Crystal; Space group; System; Method; Remark; Result; expt.
Hf8Te7Se32S; C2/m, No. 12; -; vdW-DF-cx; -; average volume per atom 25.7 Å³/atom; -
SrMg4Sn2; P42/mnm; -; DFT-r2SCAN; -; compression modulus 42 GPa; -
Ca4Sb2S (211) surface; I-42d, No. 122; -; DFT-r2SCAN; -; surface energy σ 0.66 J/m^2; -
baghdadite (Ca3ZrSi2O9); -; -; DFT-r2SCAN; -; average volume per atom 13.0 Å³/atom; volume = 13.05 Å³/atom (diffraction)
Cd15SnSe16; Im-3m, No. 229; -; B3LYP; -; heat of formation -0.56 eV atom⁻¹; -
Fe2Pt3Al; Cmmm, No. 65; -; DFT-r2SCAN; -; "density 14.25 g/cm³; decomposition energy (negative if stable) 27 meV per atom; cohesive energy (E_coh) 5.56 eV atom⁻¹; total density of states (TDOS) at EF 0.43 per eV per atom"; -
Te4O9 (0001) surface; R-3, No. 148; -; r²SCAN+rVV10; -; "electron affinity χ from a semilocal functional 3.93 eV; ionization energy (IE) calculated with a semilocal XC functional 6.87 eV"; -
Tl2Cu2SnTe4; Fmm2; (110) surface; DFT-r2SCAN; -; surface energy σ 0.17 J/m^2; -
Ca3Pd4P4; Immm; (121) surface; RPBE; -; RPBE adsorption energy of H -0.23 eV; -
AgInAl4Se8; C2; (100) surface; DFT-r2SCAN; -; surface energy σ 0.45 J/m^2; -
Ti3Re2Ag; P4/mmm, No. 123; -; DFT-r2SCAN; -; net magnetic moment μ 0.00 μB/atom; -
Ca4Os6O19; I23, No. 197; -; DFT-r2SCAN; -; net magnetic moment μ 0.00 μB/atom; -
Co2GaGe (331) surface; Fm-3m, No. 225; -; DFT-r2SCAN; -; vacuum work function 4.67 eV; -
perovskite SmVO3; -; -; r²SCAN+U; -; compression modulus 198 GPa; -
Ag16Ga8B8TeSe31; P1, No. 1; -; DFT-HSE06; -; heat of formation -0.36 eV atom⁻¹; -
pyrochlore Y2Ge2O7; -; -; a search for hops corrected in HSE06 (with a learned potential, which alone relaxed some or all structures); -; HSE06 migration barrier of interstitial Cu along the lowest-energy path 1.961 eV; -
Ba2Zn3Si; Fmmm; (111) surface; DFT-r2SCAN; on (111), nearest to Si and Zn; r2SCAN energy of NH3 fragments coadsorbed on neighboring sites -0.80 eV; -
Bi8ZrSi7O28; Cm, No. 8; -; r²SCANh; -; average volume per atom 14.1 Å³/atom; -
Y3Al3Cr2O12; Ia-3d, No. 230; -; DFT-r2SCAN; -; "shear modulus 99 GPa; elastic modulus (E) 253 GPa"; -
TiTa2Se4 (20-1) surface; C2/m, No. 12; -; DFT-r2SCAN; -; surface energy σ 0.34 J/m^2; -
LaNb7O12; P2_1/c, No. 14; -; DFT-HSE06; -; computed energy band gap 1.24 eV; -
TmLuOs; Pnma, No. 62; -; DFT-HSE06; 4f levels left out; computed energy band gap 0.00 eV; -
Rb3Se5; P1; -; r²SCAN+rVV10; -; fractional area of the dominant set of symmetry-equivalent faces on the Wulff polyhedron 22 %; -
hcp Eu; P63/mmc; -; DFT-r2SCAN; -; "density 5.91 g/cm³; cohesive energy (E_coh) 2.17 eV atom⁻¹; total density of states (TDOS) at EF 1.593 per eV per atom"; Eu (Im-3m): density = 5.24 g/cm³ (given as specific gravity), cohesive energy = 179 kJ/mol (0 K)